Formula, Space group, Theory, Cell volume per atom [Å3/atom], observed
beta-AgGaO2, -, DFT (PBE), 14.2, "volume = 13.59 Å³/atom (293 K, diffraction)"
double perovskite Sr2AlTaO6, Fm-3m, DFT (r2SCAN), 11.8, -
Ti2GeN, P63/mmc, DFT (r2SCAN), 12.7, -
Rb2AgAuI6, P21, r2SCAN+rVV10, 38.8, -
Li9MoTc7O32, Amm2, DFT (r2SCAN), 12.9, -
CuCrO4, C2/c, r2SCAN+U, 14.5, -
Ti5GeSi2, Cmcm, DFT (PBE), 15.7, -
KCu3O4, P4/mmm, r2SCAN+rVV10, 13.8, -